Relaxed structures from a DFT study of Pt on Zr's site in HfZrO4 (Cmmm)

They can include metastable forms and reference structures, such as a clean host or a free molecule. Learned potentials proposed many of the starting structures, and made any amorphous part.

A periodic cell (Hf12O48PtZr11), relaxed in r2SCAN with forces of up to 0.15 eV/Å left:
72
Lattice="6.855 -6.8707 0 -6.855 -6.8707 0 0 0 -9.7154" pbc="T T T"
Hf -6.838 -6.87 -9.707
O -4.748 -6.871 -9.659
O -2.103 -6.875 -9.662
Hf -0.014 -6.87 -9.703
O 2.08 -6.872 -9.713
O 4.778 -6.873 -9.714
O -0.011 -12.418 -8.1
Zr 0 -10.306 -8.1
O 3.428 -9.021 -8.099
O -3.428 -8.913 -8.099
O 0.015 -8.197 -8.098
Pt -3.421 -6.875 -8.099
Zr 3.429 -6.874 -8.101
O 0.011 -5.547 -8.099
O -3.426 -4.835 -8.102
O 3.43 -4.723 -8.1
Zr 0 -3.432 -8.099
O -0.009 -1.324 -8.099
Hf -3.427 -10.276 -6.479
O -1.344 -10.304 -6.478
O 1.347 -10.312 -6.479
Hf -6.838 -6.87 -6.492
O -4.749 -6.87 -6.538
O -2.102 -6.872 -6.538
Hf -0.01 -6.871 -6.492
O 2.08 -6.871 -6.486
O 4.779 -6.872 -6.487
Hf -3.426 -3.474 -6.479
O -1.344 -3.439 -6.478
O 1.346 -3.435 -6.478
O 0.025 -12.424 -4.867
Zr 0.001 -10.307 -4.863
O -3.428 -8.978 -4.85
O 3.429 -8.992 -4.875
O -0.022 -8.191 -4.868
Zr -3.424 -6.873 -4.881
Zr 3.431 -6.874 -4.867
O -0.023 -5.553 -4.867
O -3.426 -4.765 -4.85
O 3.43 -4.753 -4.875
Zr 0.001 -3.436 -4.862
O 0.027 -1.32 -4.866
O -1.345 -10.323 -3.242
O 1.347 -10.293 -3.242
Hf 3.429 -10.295 -3.241
Hf -6.843 -6.872 -3.241
O -4.763 -6.872 -3.241
O -2.089 -6.872 -3.243
Hf -0.007 -6.872 -3.241
O 2.08 -6.871 -3.243
O 4.778 -6.872 -3.242
O 1.348 -3.452 -3.243
Hf 3.429 -3.451 -3.241
O -1.345 -3.42 -3.242
O 0.026 -12.424 -1.617
Zr 0.002 -10.305 -1.621
O -3.427 -8.979 -1.635
O 3.427 -8.991 -1.611
O -0.021 -8.191 -1.619
Zr -3.425 -6.872 -1.605
Zr 3.427 -6.873 -1.616
O -0.023 -5.553 -1.619
O -3.425 -4.766 -1.633
O 3.428 -4.753 -1.61
Zr 0.001 -3.437 -1.621
O 0.027 -1.319 -1.618
Hf -3.427 -10.272 -0.004
O -1.344 -10.304 -0.006
O 1.346 -10.312 -0.005
Hf -3.426 -3.472 -0.004
O -1.344 -3.437 -0.006
O 1.346 -3.434 -0.005

A periodic cell (Hf12O48PtZr11, charge +2, atomic moments summing to 1.8 μB), relaxed in r2SCAN:
72
Lattice="6.855 -6.8707 0 -6.855 -6.8707 0 0 0 -9.7154" pbc="T T T"
O 1.359 -10.326 -9.714
Hf 0.036 -6.872 -9.703
O 4.773 -6.872 -9.713
Hf 6.836 -6.872 -9.703
O 1.359 -3.419 -9.714
O -4.73 -6.872 -9.624
O -2.134 -6.872 -9.612
O -0.008 -12.42 -8.096
Zr 0.002 -10.307 -8.099
O 3.429 -9.031 -8.099
O -3.426 -8.836 -8.1
O 0.011 -8.194 -8.103
Pt -3.426 -6.873 -8.103
Zr 3.429 -6.872 -8.098
O 0.011 -5.55 -8.103
O -3.425 -4.908 -8.1
O 3.429 -4.713 -8.099
Zr 0.002 -3.436 -8.099
O -0.008 -1.324 -8.096
O -4.717 -6.872 -6.591
O -2.123 -6.872 -6.579
O -1.356 -10.289 -6.485
O 1.355 -10.318 -6.484
Hf 0.022 -6.872 -6.496
O 2.084 -6.872 -6.485
O 4.768 -6.872 -6.481
Hf 6.822 -6.872 -6.497
O -1.356 -3.455 -6.485
O 1.354 -3.426 -6.484
Hf 3.427 -10.289 -6.445
Hf 3.427 -3.455 -6.445
O 0.041 -12.427 -4.879
Zr 0.002 -10.302 -4.861
O -3.427 -8.967 -4.867
O 3.424 -8.994 -4.864
O -0.039 -8.185 -4.871
Zr 3.423 -6.872 -4.856
O -0.039 -5.559 -4.871
O -3.427 -4.777 -4.867
O 3.424 -4.751 -4.864
Zr 0.002 -3.441 -4.861
O 0.041 -1.317 -4.879
Zr -3.398 -6.873 -4.843
O -4.757 -6.872 -3.254
Hf -3.426 -10.293 -3.242
O -1.347 -10.324 -3.242
O 1.35 -10.29 -3.241
O -2.096 -6.872 -3.231
Hf 0.002 -6.872 -3.24
O 2.079 -6.872 -3.238
O 4.779 -6.872 -3.245
Hf -3.426 -3.451 -3.242
O 1.35 -3.454 -3.241
O -1.347 -3.419 -3.242
Hf 0.001 -0.001 -3.245
O 0.041 -12.431 -1.613
Zr 0.001 -10.313 -1.623
O -3.425 -8.968 -1.617
O 3.433 -8.994 -1.619
O -0.038 -8.188 -1.605
Zr -3.455 -6.873 -1.642
Zr 3.436 -6.872 -1.627
O -0.038 -5.556 -1.605
O -3.425 -4.777 -1.617
O 3.434 -4.75 -1.62
Zr 0.001 -3.431 -1.623
O 0.042 -1.313 -1.613
O -1.351 -10.296 0.001
Hf 3.432 -10.289 -0.037
O 2.091 -6.872 -0.002
Hf 3.432 -3.455 -0.037
O -1.351 -3.447 0.001

A periodic cell (Hf12O48PtZr11, charge -2), relaxed in r2SCAN with forces of up to 0.20 eV/Å left:
72
Lattice="6.855 -6.8707 0 -6.855 -6.8707 0 0 0 -9.7154" pbc="T T T"
O -1.36 -10.288 -9.706
O -2.083 -6.872 -9.681
O -1.359 -3.456 -9.706
O -0.036 -12.415 -8.121
Zr -0.004 -10.307 -8.107
O -3.432 -8.951 -8.108
O 3.421 -9.011 -8.107
O 0.029 -8.2 -8.092
Pt -3.43 -6.872 -8.111
Zr 3.423 -6.873 -8.107
O 0.029 -5.545 -8.092
O -3.432 -4.794 -8.107
O 3.422 -4.734 -8.106
Zr -0.004 -3.438 -8.107
O -0.034 -1.329 -8.122
Hf -3.419 -10.253 -6.499
O -1.337 -10.281 -6.472
O 1.349 -10.326 -6.506
Hf -6.814 -6.873 -6.498
O -4.776 -6.873 -6.537
Hf 0.055 -6.872 -6.473
O 2.139 -6.872 -6.486
O 4.79 -6.872 -6.497
Hf -3.419 -3.491 -6.499
O -1.336 -3.463 -6.472
O 1.349 -3.418 -6.506
O -1.805 -6.872 -6.001
O 0.006 -12.42 -4.879
Zr 0.034 -10.297 -4.866
O -3.481 -8.997 -4.863
O 3.426 -8.995 -4.878
Zr -3.428 -6.872 -4.929
Zr 3.449 -6.872 -4.861
O -3.481 -4.747 -4.862
O 3.427 -4.75 -4.877
Zr 0.034 -3.446 -4.866
O 0.006 -1.324 -4.879
O 0.179 -8.229 -4.821
O 0.178 -5.515 -4.82
O -1.353 -10.263 -3.288
Hf 3.421 -10.303 -3.251
O -4.784 -6.872 -3.269
Hf -0.045 -6.872 -3.256
O 4.759 -6.875 -3.264
O -1.353 -3.478 -3.288
Hf 3.421 -3.44 -3.251
O 1.341 -10.349 -3.212
Hf -6.812 -6.872 -3.235
O -2.078 -6.872 -3.231
O 2.088 -6.872 -3.235
O 1.341 -3.395 -3.212
O -0.196 -12.384 -1.68
O -0.191 -1.359 -1.677
Zr -0.047 -10.322 -1.632
O -3.384 -8.998 -1.636
O 3.419 -8.995 -1.622
O -0.014 -8.196 -1.619
Zr -3.434 -6.873 -1.562
Zr 3.404 -6.872 -1.641
O -0.015 -5.549 -1.619
O -3.38 -4.746 -1.638
O 3.42 -4.749 -1.622
Zr -0.047 -3.423 -1.632
O -5.066 -6.862 -0.512
Hf -3.447 -10.257 0.001
O 1.326 -10.333 -0.028
Hf -0.042 -6.873 0.001
O 2.059 -6.872 -0.002
O 4.707 -6.872 -0.013
Hf 6.79 -6.872 -0.018
Hf -3.446 -3.49 0
O 1.326 -3.413 -0.028

A periodic cell (Hf12O48PtZr11, charge -2, atomic moments summing to 1.9 μB), relaxed in r2SCAN:
72
Lattice="6.855 -6.8707 0 -6.855 -6.8707 0 0 0 -9.7154" pbc="T T T"
Hf -3.426 -10.279 -9.702
Hf -3.426 -3.464 -9.702
O -0.024 -12.415 -8.1
Zr 0.001 -10.307 -8.099
O -3.426 -9.052 -8.1
O 3.429 -8.973 -8.1
O 0.027 -8.2 -8.099
Pt -3.426 -6.872 -8.101
Zr 3.429 -6.872 -8.099
O 0.026 -5.544 -8.1
O 3.429 -4.771 -8.1
O -3.425 -4.692 -8.1
Zr 0.002 -3.436 -8.099
O -0.023 -1.329 -8.1
Hf -3.426 -10.279 -6.497
O -1.338 -10.303 -6.477
O 1.341 -10.311 -6.477
Hf -6.845 -6.872 -6.479
Hf -0.005 -6.872 -6.479
O 2.097 -6.872 -6.477
O 4.762 -6.872 -6.477
Hf -3.425 -3.465 -6.498
O -1.337 -3.441 -6.477
O 1.341 -3.433 -6.477
O -4.866 -6.871 -6.338
O -1.984 -6.872 -6.332
Zr 0.002 -10.307 -4.859
O -3.428 -9 -4.856
O 3.429 -8.982 -4.856
Zr -3.427 -6.872 -4.906
Zr 3.429 -6.872 -4.859
O 3.43 -4.762 -4.856
O -3.428 -4.745 -4.856
Zr 0.002 -3.437 -4.859
O -0.049 -12.409 -4.848
O 0.055 -8.207 -4.848
O 0.054 -5.537 -4.848
O -0.049 -1.335 -4.848
O -1.345 -10.285 -3.243
O 1.348 -10.33 -3.242
Hf 3.429 -10.299 -3.243
Hf -6.834 -6.872 -3.241
O -4.787 -6.872 -3.24
O -2.064 -6.872 -3.241
Hf -0.017 -6.872 -3.243
O 2.084 -6.872 -3.242
O 4.774 -6.872 -3.242
O -1.345 -3.459 -3.243
O 1.348 -3.414 -3.242
Hf 3.429 -3.445 -3.243
O -0.052 -12.408 -1.635
Zr 0.001 -10.308 -1.626
O -3.425 -9.001 -1.628
O 3.428 -8.982 -1.629
O 0.053 -8.206 -1.636
Zr -3.426 -6.872 -1.575
Zr 3.429 -6.872 -1.626
O 0.053 -5.538 -1.636
O 3.429 -4.762 -1.628
O -3.424 -4.744 -1.628
Zr 0.002 -3.436 -1.626
O -0.052 -1.336 -1.636
O -4.869 -6.872 -0.15
O -1.984 -6.873 -0.146
O -1.338 -10.303 -0.007
O 1.341 -10.312 -0.007
Hf -6.847 -6.872 -0.004
Hf -0.005 -6.872 -0.005
O 2.097 -6.872 -0.007
O 4.761 -6.872 -0.007
O -1.338 -3.44 -0.007
O 1.341 -3.433 -0.007

A periodic cell (Hf12O48PtZr11, charge -4), relaxed in r2SCAN with forces of up to 0.20 eV/Å left:
72
Lattice="6.855 -6.8707 0 -6.855 -6.8707 0 0 0 -9.7154" pbc="T T T"
O 1.349 -10.328 -9.698
O 2.108 -6.862 -9.699
Hf -3.415 -3.548 -9.662
O 1.353 -3.447 -9.695
O -3.304 -9.074 -8.3
O -0.202 -1.359 -8.157
O -0.062 -12.418 -8.118
Zr -0.024 -10.325 -8.099
O 3.446 -8.969 -8.092
O 0.022 -8.21 -8.109
Zr 3.471 -6.877 -8.095
O 0.034 -5.552 -8.101
O 3.445 -4.763 -8.058
O -3.394 -4.681 -8.081
Zr -0.044 -3.456 -8.1
Pt -4.238 -7.592 -7.374
O 1.316 -10.294 -6.475
O -1.364 -10.233 -6.489
Hf -3.476 -10.102 -6.519
Hf -6.806 -6.905 -6.507
Hf 0.024 -6.893 -6.479
O 2.136 -6.876 -6.479
O 4.801 -6.873 -6.469
Hf -3.45 -3.526 -6.499
O 1.322 -3.492 -6.492
O -1.34 -3.441 -6.458
O -1.852 -6.757 -6.162
O -4.976 -6.198 -6.147
Zr -0.036 -10.33 -4.865
O 3.432 -8.965 -4.854
Zr -3.41 -6.856 -4.938
Zr 3.458 -6.842 -4.867
O 3.435 -4.729 -4.896
Zr -0.002 -3.473 -4.859
O 0.039 -1.344 -4.878
O -0.199 -12.397 -4.806
O 0.096 -8.227 -4.83
O 0.149 -5.532 -4.81
O -3.306 -4.7 -4.791
O -3.36 -8.991 -4.748
O 1.36 -10.35 -3.271
Hf -6.811 -6.87 -3.263
O 2.103 -6.887 -3.256
Hf 3.444 -3.466 -3.256
O -1.326 -10.28 -3.206
O -4.79 -6.868 -3.236
O -2.047 -6.876 -3.223
Hf -0.03 -6.887 -3.246
O 4.775 -6.923 -3.229
Hf -3.408 -3.414 -3.236
O -1.316 -3.432 -3.221
O 1.361 -3.406 -3.248
O -0.043 -12.412 -1.659
O 3.419 -4.815 -1.669
Zr 0.056 -10.315 -1.63
O -3.436 -9.048 -1.623
O 3.425 -8.997 -1.592
O 0.115 -8.223 -1.632
Zr 3.404 -6.931 -1.628
O 0.116 -5.536 -1.65
O -3.448 -4.75 -1.637
Zr 0.045 -3.443 -1.621
O -0.06 -1.347 -1.641
Zr -3.425 -6.912 -1.513
O -4.893 -6.879 -0.161
O -1.942 -6.845 -0.226
O -1.314 -10.362 -0.043
Hf -6.839 -6.876 -0.027
Hf -0.028 -6.87 -0.005
O 4.753 -6.823 -0.036
O -1.328 -3.492 -0.037
Hf 3.454 -3.544 -0.029

A periodic cell (Hf12O48PtZr11, charge -3, atomic moments summing to 0.9 μB), relaxed in r2SCAN with forces of up to 0.19 eV/Å left:
72
Lattice="6.855 -6.8707 0 -6.855 -6.8707 0 0 0 -9.7154" pbc="T T T"
O 1.356 -10.311 -9.699
O 2.099 -6.85 -9.714
Hf -3.408 -3.536 -9.663
O 1.366 -3.449 -9.694
O -3.174 -9.105 -8.309
O -0.059 -12.407 -8.113
Zr -0.017 -10.308 -8.107
O 3.441 -8.971 -8.083
O 0.014 -8.204 -8.115
Zr 3.422 -6.884 -8.094
O 0.01 -5.548 -8.083
O 3.429 -4.775 -8.063
O -3.386 -4.68 -8.085
Zr -0.025 -3.452 -8.1
O -0.028 -1.328 -8.083
Pt -3.994 -7.536 -7.424
Hf 0.002 -13.71 -6.481
O -1.344 -10.256 -6.478
O 1.325 -10.3 -6.476
Hf -3.436 -10.142 -6.522
Hf -0.051 -6.897 -6.486
O 2.07 -6.893 -6.477
O 4.774 -6.86 -6.471
Hf -3.442 -3.526 -6.502
O -1.331 -3.421 -6.469
O 1.346 -3.438 -6.496
O -2.03 -6.927 -6.329
O -4.948 -6.263 -6.162
Zr -0.015 -10.313 -4.86
O 3.424 -8.968 -4.851
Zr 3.416 -6.859 -4.87
O 0.025 -5.541 -4.864
O 3.437 -4.734 -4.912
Zr 0 -3.444 -4.864
O 0.042 -1.324 -4.886
O -0.181 -12.394 -4.804
O -3.398 -8.988 -4.762
O 0.037 -8.206 -4.837
Zr -3.44 -6.848 -4.83
O -3.279 -4.719 -4.796
O 1.372 -10.345 -3.277
O 2.079 -6.865 -3.255
Hf 3.451 -3.47 -3.261
O 1.361 -3.435 -3.259
O -1.322 -10.282 -3.214
Hf -6.842 -6.873 -3.245
O -4.805 -6.871 -3.213
O -2.067 -6.864 -3.214
Hf -0.037 -6.869 -3.239
O 4.763 -6.918 -3.243
Hf -3.396 -3.419 -3.233
O -1.308 -3.411 -3.225
O 3.439 -4.824 -1.678
O -0.023 -12.416 -1.645
Zr 0.065 -10.306 -1.634
O -3.436 -9.051 -1.629
O 3.424 -8.996 -1.605
O 0.097 -8.21 -1.639
Zr 3.413 -6.935 -1.625
O 0.09 -5.526 -1.647
O -3.446 -4.756 -1.629
Zr 0.053 -3.431 -1.622
O -0.057 -1.338 -1.633
Zr -3.441 -6.915 -1.465
O -1.948 -6.844 -0.207
O -1.297 -10.395 -0.061
O -4.884 -6.923 -0.098
Hf -6.839 -6.863 -0.015
Hf -0.03 -6.861 -0.006
O 4.754 -6.867 -0.01
Hf 3.468 -3.553 -0.043
O -1.316 -3.444 -0.025

A periodic cell (Hf12O48PtZr11, charge -1, atomic moments summing to 1 μB), relaxed in r2SCAN with forces of up to 0.20 eV/Å left:
72
Lattice="6.855 -6.8707 0 -6.855 -6.8707 0 0 0 -9.7154" pbc="T T T"
O -2.094 -6.874 -9.673
Hf -0.029 -6.872 -9.703
O -0.02 -12.415 -8.115
Zr 0 -10.306 -8.106
O 3.426 -9.011 -8.105
O -3.429 -8.945 -8.104
O 0.021 -8.199 -8.095
Pt -3.426 -6.871 -8.105
Zr 3.425 -6.873 -8.107
O 0.019 -5.545 -8.096
O -3.428 -4.799 -8.105
O 3.426 -4.734 -8.105
Zr 0 -3.437 -8.106
O -0.018 -1.328 -8.115
Hf -3.423 -10.269 -6.492
O -1.34 -10.296 -6.479
O 1.348 -10.316 -6.491
Hf -6.824 -6.871 -6.507
O -4.761 -6.871 -6.535
Hf 0.012 -6.872 -6.475
O 2.11 -6.871 -6.485
O 4.785 -6.872 -6.495
Hf -3.423 -3.479 -6.492
O -1.339 -3.447 -6.479
O 1.348 -3.43 -6.491
O -1.981 -6.873 -6.325
O 0.015 -12.42 -4.88
Zr 0.014 -10.303 -4.867
O -3.45 -8.99 -4.856
O 3.431 -8.991 -4.876
Zr -3.415 -6.874 -4.897
Zr 3.441 -6.873 -4.871
O -3.448 -4.755 -4.856
O 3.433 -4.755 -4.876
Zr 0.014 -3.44 -4.867
O 0.016 -1.323 -4.88
O 0.056 -8.205 -4.847
O 0.055 -5.539 -4.847
O -1.347 -10.303 -3.262
Hf -6.839 -6.872 -3.255
O -2.075 -6.872 -3.258
O 4.771 -6.873 -3.25
O -1.346 -3.44 -3.262
O 1.345 -10.313 -3.234
Hf 3.427 -10.296 -3.247
O -4.779 -6.872 -3.239
Hf -0.012 -6.872 -3.241
O 2.083 -6.871 -3.245
Hf 3.427 -3.451 -3.246
O 1.346 -3.433 -3.235
O -0.06 -12.409 -1.651
O -0.058 -1.335 -1.651
Zr -0.016 -10.311 -1.627
O -3.405 -8.99 -1.64
O 3.422 -8.99 -1.619
O -0.018 -8.193 -1.617
Zr -3.435 -6.873 -1.596
Zr 3.416 -6.873 -1.624
O -0.019 -5.55 -1.617
O -3.403 -4.756 -1.64
O 3.423 -4.755 -1.619
Zr -0.015 -3.432 -1.628
O -4.877 -6.871 -0.179
Hf -3.433 -10.266 -0.002
O -1.349 -10.298 -0.003
O 1.339 -10.32 -0.018
O 2.067 -6.872 -0.002
O 4.743 -6.873 -0.01
Hf 6.843 -6.872 -0.018
Hf -3.432 -3.478 -0.003
O -1.348 -3.444 -0.003
O 1.339 -3.425 -0.018

A periodic cell (Hf12O48PtZr11, charge +1, atomic moments summing to 0.9 μB), relaxed in r2SCAN with forces of up to 0.16 eV/Å left:
72
Lattice="6.855 -6.8707 0 -6.855 -6.8707 0 0 0 -9.7154" pbc="T T T"
Hf -6.852 -6.871 -9.706
Hf 0.004 -6.871 -9.705
O 2.083 -6.872 -9.714
O 4.775 -6.872 -9.714
O -4.74 -6.872 -9.644
O -2.114 -6.872 -9.637
O -0.011 -12.418 -8.1
Zr 0.002 -10.307 -8.1
O 3.429 -9.03 -8.1
O -3.427 -8.859 -8.1
O 0.014 -8.196 -8.1
Pt -3.424 -6.872 -8.1
Zr 3.429 -6.873 -8.1
O 0.014 -5.547 -8.1
O -3.426 -4.885 -8.1
O 3.429 -4.714 -8.1
Zr 0.001 -3.436 -8.099
O -0.01 -1.325 -8.1
O -4.737 -6.872 -6.564
O -2.112 -6.872 -6.555
Hf -3.425 -10.302 -6.457
O -1.349 -10.295 -6.482
O 1.354 -10.321 -6.484
Hf 0 -6.872 -6.494
O 2.083 -6.872 -6.486
O 4.775 -6.872 -6.486
Hf -3.425 -3.443 -6.458
O -1.349 -3.449 -6.482
O 1.354 -3.423 -6.483
Hf -0.001 -0.001 -6.494
O 0.03 -12.425 -4.87
Zr 0.004 -10.307 -4.861
O -3.43 -8.974 -4.854
O 3.43 -8.994 -4.872
O -0.025 -8.19 -4.869
Zr -3.419 -6.872 -4.863
Zr 3.428 -6.873 -4.862
O -0.025 -5.554 -4.869
O -3.429 -4.77 -4.854
O 3.43 -4.751 -4.871
Zr 0.003 -3.438 -4.861
O 0.031 -1.319 -4.87
O -1.345 -10.324 -3.243
O 1.348 -10.291 -3.24
Hf -6.851 -6.872 -3.243
O -4.761 -6.872 -3.242
O -2.09 -6.872 -3.242
Hf -0.001 -6.872 -3.241
O 2.082 -6.872 -3.241
O 4.776 -6.872 -3.243
O 1.348 -3.453 -3.24
Hf -3.426 -3.436 -3.242
O -1.345 -3.42 -3.243
Hf 3.429 -3.438 -3.242
O 0.028 -12.425 -1.616
Zr 0 -10.308 -1.621
O -3.423 -8.975 -1.63
O 3.427 -8.994 -1.612
O -0.027 -8.19 -1.614
Zr -3.432 -6.872 -1.621
Zr 3.43 -6.872 -1.621
O -0.027 -5.554 -1.614
O -3.422 -4.77 -1.63
O 3.428 -4.751 -1.613
Zr 0 -3.436 -1.622
O 0.029 -1.319 -1.616
Hf -3.427 -10.302 -0.027
O -1.351 -10.294 0
O 1.352 -10.32 -0.002
Hf -3.427 -3.442 -0.026
O -1.351 -3.449 0
O 1.352 -3.424 -0.002

A periodic cell (Hf12O48PtZr11, charge -3, atomic moments summing to 1 μB), relaxed in r2SCAN with forces of up to 0.18 eV/Å left:
72
Lattice="6.855 -6.8707 0 -6.855 -6.8707 0 0 0 -9.7154" pbc="T T T"
Hf -3.442 -10.262 -9.705
O -1.352 -10.29 -9.714
Hf -3.442 -3.482 -9.705
O -1.351 -3.454 -9.714
O -0.049 -12.412 -8.113
Zr -0.005 -10.308 -8.107
O -3.431 -9.043 -8.107
O 3.423 -8.976 -8.107
O 0.04 -8.203 -8.1
Pt -3.431 -6.872 -8.113
Zr 3.423 -6.872 -8.107
O 0.04 -5.542 -8.1
O 3.423 -4.769 -8.107
O -3.431 -4.702 -8.107
Zr -0.004 -3.437 -8.107
O -0.048 -1.332 -8.113
Hf -3.423 -10.262 -6.509
O -1.336 -10.287 -6.474
O 1.343 -10.324 -6.5
Hf -6.839 -6.872 -6.48
Hf 0.044 -6.872 -6.486
O 2.128 -6.872 -6.482
O 4.767 -6.872 -6.487
Hf -3.422 -3.482 -6.51
O -1.335 -3.457 -6.475
O 1.343 -3.42 -6.5
O -4.864 -6.872 -6.401
O -1.803 -6.873 -6.003
O -0.045 -12.41 -4.858
Zr 0.025 -10.3 -4.864
O -3.469 -9.004 -4.864
O 3.424 -8.986 -4.864
Zr -3.447 -6.872 -4.946
Zr 3.437 -6.872 -4.856
O 3.425 -4.758 -4.863
O -3.468 -4.74 -4.864
Zr 0.025 -3.444 -4.864
O -0.045 -1.334 -4.858
O 0.179 -8.232 -4.826
O 0.178 -5.512 -4.826
O -1.352 -10.251 -3.278
Hf 3.423 -10.306 -3.25
O -4.793 -6.872 -3.271
Hf -0.049 -6.872 -3.267
O 4.759 -6.873 -3.262
O -1.352 -3.492 -3.278
Hf 3.422 -3.438 -3.25
O 1.342 -10.363 -3.221
Hf -6.814 -6.872 -3.229
O -2.072 -6.872 -3.226
O 2.086 -6.872 -3.238
O 1.342 -3.382 -3.221
O -0.193 -12.382 -1.673
O -0.19 -1.361 -1.671
Zr -0.035 -10.316 -1.635
O -3.397 -9.005 -1.635
O 3.421 -8.987 -1.636
O 0.037 -8.205 -1.641
Zr 3.41 -6.872 -1.643
O 0.037 -5.539 -1.641
O 3.422 -4.757 -1.636
O -3.395 -4.739 -1.636
Zr -0.034 -3.428 -1.635
Zr -3.419 -6.872 -1.549
O -5.068 -6.866 -0.502
O -1.996 -6.873 -0.101
O 1.326 -10.329 -0.025
Hf -0.022 -6.872 -0.017
O 2.08 -6.872 -0.012
O 4.717 -6.872 -0.016
Hf 6.799 -6.872 -0.01
O 1.326 -3.416 -0.024

A periodic cell (Hf24O96PtZr23), relaxed in r2SCAN with forces of up to 0.12 eV/Å left:
144
Lattice="-13.71 0 0 -6.855 -6.8707 9.7154 -6.855 6.8707 9.7154" pbc="T T T"
Hf -13.703 0 0.012
Hf -6.861 0 0.014
O -4.775 0 0
O -2.08 -0.001 0
O -11.614 0 0.062
O -8.95 -0.002 0.06
Pt -10.279 0 1.619
Zr -3.428 0 1.619
O -15.79 0 3.239
Hf -13.703 0 3.227
O -11.613 0.001 3.177
O -8.951 0 3.179
Hf -6.861 0 3.226
O -4.775 0 3.239
O -13.691 -1.321 4.85
O -6.874 -1.321 4.849
Zr -10.282 -0.001 4.818
O -6.874 1.321 4.85
Zr -13.708 -3.437 4.857
O -10.283 -2.108 4.861
O -3.427 -2.113 4.857
Zr -3.427 0 4.856
O -13.691 1.321 4.85
O -10.282 2.108 4.86
O -3.427 2.112 4.857
Hf -17.137 -3.431 6.478
O -15.056 -3.429 6.476
O -12.364 -3.442 6.478
Hf -10.282 -3.44 6.476
O -8.201 -3.441 6.478
O -5.509 -3.429 6.476
O -15.789 0 6.477
Hf -13.704 0 6.471
O -11.624 0 6.451
O -8.941 0 6.451
Hf -6.861 0 6.471
O -4.776 0 6.476
Hf -17.137 3.431 6.478
O -15.056 3.429 6.476
O -12.364 3.442 6.478
Hf -10.282 3.44 6.476
O -8.201 3.442 6.478
O -5.509 3.429 6.476
O -13.729 -5.55 8.105
O -6.836 -5.55 8.105
O -17.137 -4.763 8.094
O -10.282 -4.758 8.097
Zr -13.711 -3.434 8.097
Zr -6.853 -3.434 8.097
O -17.138 -2.119 8.107
O -10.283 -2.112 8.091
O -13.707 -1.321 8.093
O -6.857 -1.321 8.092
Zr -17.137 0 8.096
Zr -10.282 0 8.078
O -13.707 1.321 8.093
O -6.858 1.321 8.093
O -17.137 2.12 8.107
O -10.282 2.112 8.091
Zr -13.711 3.434 8.097
Zr -6.853 3.434 8.097
O -17.137 4.763 8.094
O -10.283 4.758 8.097
O -13.728 5.55 8.104
O -6.835 5.549 8.104
Hf -17.137 -3.465 9.715
O -19.22 -3.435 9.715
O -15.055 -3.434 9.715
O -12.364 -3.432 9.714
Hf -10.282 -3.432 9.715
O -8.201 -3.432 9.714
O -18.483 0 9.72
O -15.792 0 9.72
Hf -13.705 0 9.714
O -11.625 0 9.708
O -8.94 0 9.708
Hf -6.86 0 9.714
O -19.22 3.435 9.715
O -15.054 3.435 9.715
O -12.364 3.432 9.714
Hf -10.282 3.432 9.715
O -8.201 3.432 9.714
Hf -17.137 3.465 9.715
O -20.584 -5.546 11.335
O -13.691 -5.546 11.335
O -17.137 -4.822 11.334
O -10.282 -4.756 11.335
Zr -20.564 -3.434 11.335
Zr -13.711 -3.434 11.335
O -17.137 -2.146 11.335
O -10.282 -2.111 11.335
O -20.568 -1.321 11.335
O -13.707 -1.321 11.335
Zr -17.137 0 11.335
Zr -10.282 0 11.335
O -20.568 1.321 11.335
O -13.707 1.321 11.335
O -17.137 2.146 11.335
O -10.282 2.111 11.335
Zr -20.564 3.434 11.335
Zr -13.711 3.434 11.335
O -17.138 4.821 11.336
O -10.282 4.756 11.335
O -20.583 5.546 11.335
O -13.69 5.545 11.335
O -18.483 0 12.95
O -15.792 0 12.95
Hf -17.137 -3.466 12.955
O -21.911 -3.432 12.956
O -19.22 -3.436 12.954
O -15.055 -3.435 12.954
O -12.364 -3.432 12.956
Hf -10.282 -3.432 12.955
O -22.65 0 12.962
Hf -20.569 0 12.956
Hf -13.705 0 12.956
O -11.625 0 12.961
O -21.911 3.432 12.956
O -19.22 3.435 12.955
O -15.055 3.435 12.954
O -12.364 3.432 12.956
Hf -10.282 3.431 12.955
Hf -17.137 3.464 12.955
Zr -20.563 -3.434 14.573
Zr -13.711 -3.434 14.572
O -23.992 -2.112 14.579
O -17.138 -2.12 14.562
O -20.567 -1.321 14.577
O -13.707 -1.321 14.577
Zr -23.993 0 14.592
Zr -17.137 0 14.573
O -20.568 1.321 14.577
O -13.707 1.321 14.577
O -23.992 2.112 14.579
O -17.137 2.119 14.562
Zr -13.711 3.434 14.573
O -22.651 0 16.219
Hf -20.571 0 16.198
O -18.486 0 16.193
O -15.789 0 16.193
Hf -13.704 0 16.199
O -11.624 0 16.219
Zr -17.137 0 17.814
Zr -23.992 0 17.851
